{"compound": "orthorhombic Na2MnCl4", "space_group": "Pbam", "system": "-3% uniaxial strain along [001]", "method": "DFT (PBE)", "longest distance from Mn to its first shell of neighbours [Å]": 2.573, "mean transverse strain [%]": 0.918}
{"compound": "orthorhombic TaMo", "space_group": "Cmmm", "system": "+2.25% biaxial strain in the (100) plane", "method": "DFT (PBE)", "longest distance from Mo to its first shell of neighbours [Å]": 2.864, "strain normal to the (100) plane [%]": -1.873}
{"compound": "orthorhombic TaNbMo2Ni12", "space_group": "Pmm2", "method": "MACE-MPA-0 (machine-learned potential)", "bulk modulus [GPa]": 222}
{"compound": "rhombohedral Bi2FeAlO6", "space_group": "R3", "system": "+1.2% uniaxial strain along [1-100]", "method": "hybrid DFT (HSE06)", "remark": "not the ground state; doubtful: the step to a band edge, which was taken from another method's bands, may not hold here", "calculated band gap [eV]": 3.11}
{"compound": "monoclinic YSc2Al3N6", "space_group": "Cm", "method": "DFT (PBE)", "mean electron effective mass [m_e]": 0.34}
{"compound": "tetragonal PbMnF4", "space_group": "I41/a", "method": "PBE+U", "net magnetic moment [μB/atom]": 0.00}
{"compound": "orthorhombic HfGe3O8", "space_group": "Cmmm", "method": "DFT (r2SCAN)", "mean electron effective mass [m_e]": 0.31}
{"compound": "rhombohedral phosphorus(III) iodide", "space_group": "R-3", "method": "GLLB-SC", "mean electron effective mass [m_e]": 0.79}
{"compound": "rutile FeF2", "space_group": "P42/mnm", "system": "on the lattice of MnF2", "method": "AM05", "density of states within about 0.2 eV of the Fermi level [states/eV per atom]": 1.672, "spin polarisation near the Fermi level [%]": -100, "largest spin moment on one atom [μB]": 3.699, "measured": "unstrained FeF2 (rutile, P42/mnm): ordered moment 4.05 μB (powder, for Fe, neutron diffraction)"}
{"compound": "Cu2MnGaSe4", "space_group": "I-4", "system": "+0.5% uniaxial strain along [001]", "method": "DFT (PBEsol)", "calculated band gap [eV]": 0.00}
{"compound": "γ-phosphorus(V) nitride", "space_group": "Imm2", "method": "DFT (PBEsol)", "longest distance from N to its first shell of neighbours [Å]": 1.747}
{"compound": "trigonal Sn3Se2Te", "space_group": "P-3m1", "method": "PET-OMat-S (machine-learned potential)", "remark": "without LO-TO splitting", "highest zone-center phonon frequency [cm-1]": 152}
{"compound": "Ti2TaNbO8", "space_group": "Pm", "system": "+2.4% biaxial strain in the (100) plane", "method": "DFT (PBEsol)", "remark": "doubtful", "density of states within about 0.4 eV of the Fermi level [states/eV per atom]": 0.509}
{"compound": "B2 RhAl", "space_group": "Pm-3m", "method": "r2SCAN+rVV10", "remark": "without LO-TO splitting", "highest zone-center phonon frequency [cm-1]": 295}
{"compound": "monoclinic Sn2Ge3S2Te3", "space_group": "Cm", "method": "DFT (r2SCAN)", "calculated band gap [eV]": 0.62}
{"compound": "rhombohedral bismuth nickel oxide", "space_group": "R3c", "method": "DFT (PBEsol)", "formation energy [eV/atom]": -1.06}
{"compound": "β-Fe2PO5", "space_group": "I41/amd", "system": "+1% uniaxial strain along [110], other dimensions held", "method": "DFT (PBEsol)", "density of states within about 0.4 eV of the Fermi level [states/eV per atom]": 0.532, "largest spin moment on one atom [μB]": 3.551, "energy relative to the unstrained cell [meV/atom]": 0.970, "uniaxial stress, positive in tension [GPa]": 2.757, "measured": "unstrained Fe2PO5 (Pnma): ordered moment 4.22 μB (for Fe, the larger of two iron sites, at 12.1 K)"}
{"compound": "Ge2Al2Se5", "space_group": "P-3m1", "method": "DFT-LDA", "formation energy [eV/atom]": -0.54}
{"compound": "tetragonal GdCo2GeSi", "space_group": "I4mm", "method": "DFT (PBE)", "net magnetic moment [μB/atom]": 1.42}
{"compound": "orthorhombic MgCd2CuO4", "space_group": "Amm2", "method": "DFT (PBE)", "remark": "doubtful", "lattice constant b [Å]": 7.167, "lattice constant c [Å]": 8.592}
{"compound": "monoclinic Ru3Co5Si8", "space_group": "Cm", "method": "DFT (PBE)", "calculated band gap [eV]": 0.00}
{"compound": "orthorhombic InAlAsSb", "space_group": "Pmm2", "system": "+2.4% uniaxial strain along [001]", "method": "GW (G0W0@PBE)", "calculated smallest direct gap [eV]": 0.516}
{"compound": "cubic MgScAgTl", "space_group": "F-43m", "method": "PET-OMat-S (machine-learned potential)", "longitudinal speed of sound in a polycrystal [km/s]": 3.572, "transverse speed of sound in a polycrystal [km/s]": 1.874, "elastic Debye temperature [K]": 226.1}
{"compound": "CdSO4", "space_group": "Cmcm", "method": "DFT (PBE)", "calculated smallest direct gap [eV]": 3.099}
{"compound": "orthorhombic BiSbS3", "space_group": "Immm", "method": "DFT (PBEsol)", "volume [Å³/atom]": 23.7}
{"compound": "Cd2V2O7", "space_group": "C2/m", "system": "-2.4% biaxial strain in the (001) plane", "method": "DFT (PBEsol)", "energy relative to the unstrained cell [meV/atom]": 4.422, "mean in-plane stress, positive in tension [GPa]": -1.957}
{"compound": "monoclinic In4GaP3Sb2", "space_group": "Cm", "method": "PET-OMat-S+D3(BJ) (machine-learned potential)", "formation energy [eV/atom]": -0.11}
{"compound": "brucite (MgH2O2)", "method": "r2SCAN+rVV10", "lattice constant a [Å]": 3.122, "lattice constant c [Å]": 4.582, "density [g/cm³]": 2.503, "mean distance to the nearest neighbour [Å]": 1.188, "measured": "a = 3.142 Å (brucite type), density 2.36 g/cm³ (hexagonal, 298 K)"}
{"compound": "rock salt indium monoantimonide", "space_group": "Fm-3m", "system": "+1.5% biaxial strain in the (001) plane", "method": "DFT (r2SCAN)", "remark": "without LO-TO splitting", "highest zone-center phonon frequency [cm-1]": 114, "measured": "unstrained InSb (zincblende, F-43m): highest zone-centre phonon 179.6 cm⁻¹ (300 K, polarized micro-Raman)"}
{"compound": "orthorhombic sodium iron trifluoride", "space_group": "Cmcm", "method": "DFT (r2SCAN)", "remark": "doubtful: it includes the strain energy of another functional's geometry", "formation energy [eV/atom]": -2.63}
{"compound": "orthorhombic CoNiF4", "space_group": "Cmmm", "system": "+3.6% biaxial strain in the (001) plane", "method": "DFT (PBEsol)", "largest spin moment on one atom [μB]": 2.613}
{"compound": "MnFe2", "space_group": "C2/m", "system": "-2.4% uniaxial strain along [001]", "method": "DFT (PBEsol)", "volume [Å³/atom]": 10.3}